Simulation summary

Ti3SnO8 [C222, No. 21] by rigid-ion Morse (force field) -> volume 11.9 Å³/atom
LiAg2Ga [Fm-3m, No. 225] by PET-MAD-S 1.6 (machine-learned potential) -> volume 15.7 Å³/atom
In5P2As3 [Imm2, No. 44] by GGA-PBEsol -> volume 27.1 Å³/atom
TiOBr (titanium(III) oxybromide) [Pmmn, No. 59] by LDA -> volume 16.9 Å³/atom [measured: volume = 18.77 Å³/atom (diffraction)]
NaBi4O6I [P6/mmm, No. 191] by SevenNet-0 (machine-learned potential) -> volume 25.6 Å³/atom
AlB2 (aluminium diboride) [P6/mmm, No. 191] by GGA-PBE -> volume 8.6 Å³/atom
SbVSe4 [P2/m, No. 10] by LDA -> volume 22.0 Å³/atom
wurtzite tin monocarbide by PET-MAD-S 1.6 (machine-learned potential) -> volume 16.1 Å³/atom